DFT results

PBE predicts that the (010) surface of TiGeSi in Imm2 (7.0 Å film) has an electronic density of states near the Fermi level (within about 0.2 eV) of 0.587 states/eV per atom.

PBE+D3(BJ) predicts that an atomically thin sheet of SnGeSb4Te8 in Cm, No. 8 (layer number N = 1) has a nearest-neighbor distance averaged over all atoms of 2.970 Å, a distance between the outermost atomic planes of 11.24 Å, a length of lattice vector a of 4.243 Å and a b lattice parameter of 7.355 Å.

rev-vdW-DF2 gives Mo4S3Te5 in Pm, No. 6 a length of lattice vector a of 5.826 Å, a b lattice parameter of 3.390 Å and a length of lattice vector c of 13.93 Å.

LDA predicts that the (100) surface of HfO2 in Pca21 (10.4 Å film) has a valence band maximum below the vacuum level of 7.4 eV.

MACE-MPA-0+D3(BJ) (machine-learned potential) predicts that ZnAg2SiO4 in Pc, No. 7 has a ΔEf of -1.6 eV atom⁻¹.

PBE predicts that the In2CTe (11-20) surface in R3m, No. 160 (thickness t = 5.9 Å) has a valence band maximum below the vacuum level of 4.4 eV.

SCAN predicts that BaCu2B2O6 in I4/mcm (remark: not the ground state) has a total magnetic moment per atom of 0.2 μB per atom.

r²SCAN predicts that the SiGe (001) surface in C2/c, No. 15 (slab thickness 4.8 Å, H-passivated) has a valence band maximum below the vacuum level of 5.1 eV.

HSE06 predicts that a neutral Zn interstitial in Zn2SSe in P3m1 (36-atom cell) has a calculated largest energy gap near the Fermi level of 1.499 eV and a calculated E_gap (HOMO-LUMO) of 1.038 eV.

PBE predicts that a neutral vacancy on the Se sublattice (13-fold site) in a sheet of HfSrSe6 (32-atom simulation cell, with respect to the elemental phases) (remark: doubtful) has a formation energy of 1.5 eV.

PBEsol gives Fe2P-type Pd2Ge an electronic density of states near the Fermi level (within about 0.4 eV) of 0.232 states/eV per atom.

PBE gives Sr replacing Y in Ga5CoY in P4/mmm, No. 123 (site fraction 1/4) an energy of substitution of 1.5 eV.

revPBE predicts that InGaAsN in I212121 (remark: doubtful: it includes the strain energy of another functional's geometry) has a ΔEf of -0.1 eV atom⁻¹.

LDA (VWN) gives Ti4NbHf3Si8 in Pmm2, No. 25 an electronic density of states near the Fermi level (within about 0.4 eV) of 0.577 states/eV per atom.

LDA (VWN) predicts that an atomically thin sheet of rhombohedral Bi2Se3 in R-3m, No. 166 (3-layer) has a calculated Eg of 0.3 eV. When Bi2Se3 (tetradymite-type layered, R-3m) is measured, the optical gap is 0.63 eV (few layers, film, 3 layers, optical absorption).

PET-MAD-S 1.6 (machine-learned potential) gives In2Ga3As2N3 in C2 a ΔEf of -0.3 eV atom⁻¹.

PBEsol gives ZnCoFeCr in F-43m, No. 216 a V/N of 12 Å3/atom.

PET-OMAD-S (machine-learned potential) predicts that NbTa2C3 in I4/mmm, No. 139 has a ΔEf of -0.7 eV atom⁻¹.

rSCAN gives Pb replacing In in Al3InO6 in R3, No. 146 (site fraction 1/4) a calculated largest energy gap near the Fermi level of 2.047 eV and a calculated E_gap (HOMO-LUMO) of 0.311 eV.

vdW-DF gives the (10-10) surface of wurtzite CuCl in P63mc (6.6 Å film) an EA of 3.9 eV.

r²SCAN gives neutral antisite Au on the Pt sublattice in L12 Au3Pt (32 atoms/cell) an avg. 1NN radial relaxation around the defect (+ outward, − inward) of 0.016 Å and a maximum atomic displacement in the host lattice of 0.016 Å.

PBEsol predicts that Pb replacing Tl in In2TlNaC2 in P-6m2, No. 187 (site fraction 1/4) has a length of lattice vector a of 3.722 Å, a length of lattice vector c of 9.809 Å, an average of the 18 shortest interatomic distances from the doping site of 3.554 Å and a lattice volume change on a per-atom basis of -0.696 %.

PBEsol gives the In2AlGa3N6 (10-10) surface in P31m, No. 157 (thickness t = 14.8 Å) an EA of 4.2 eV.

PBEsol gives the AlB2-type NbB2 (11-20) surface in P6/mmm, No. 191 (thickness t = 7.7 Å) an electron work function of 4.7 eV. In experiments on NbB2 (P6/mmm), the work function is 3.65 eV (probably effective work function, thermionic emission).

LDA predicts that Ca replacing Sc in GaScN2 in R-3m, No. 166 (25% Ca doping) has a calculated largest energy gap near the Fermi level of 1.562 eV and a calculated E_gap (HOMO-LUMO) of 0.000 eV.

SCAN predicts that the (100) surface of Ga3P2As in I-4m2 (5.8 Å film) has a valence band maximum below the vacuum level of 5.4 eV.

PBEsol gives HfZrCa2O6 in R3m, No. 160 a directional harmonic mean hole mass ⟨1/mh*⟩⁻¹ of 1.434 m₀.

r²SCAN predicts that the (010) surface of TiTa2NbO8 in Imm2 (3.4 Å film) (remark: doubtful) has a largest on-site spin moment of 0.818 μ_B.

PBE gives a neutral Al interstitial in Al3Ag in P4/mmm, No. 123 (biaxial ε∥ = -1% on (001), 32 atoms/cell) an electronic density of states near the Fermi level (within about 0.4 eV) of 0.308 states/eV per atom.

LDA gives a neutral H interstitial defect in HfCo2Si2 in I4/mmm, No. 139 (25 atoms/cell) an electronic density of states near the Fermi level (within about 0.4 eV) of 0.543 states/eV per atom.

optB88-vdW predicts that As replacing O (site 1 of 9) in rhombohedral Ca3SiO5 in R3m, No. 160 (site fraction 1/15) (remark: doubtful: it includes the strain energy of another functional's geometry) has an energy of substitution of 7.7 eV.

PBEsol gives the RuRe (10-10) surface in R-3m, No. 166 (thickness t = 6.3 Å) an electronic density of states near the Fermi level (within about 0.2 eV) of 1.003 states/eV per atom.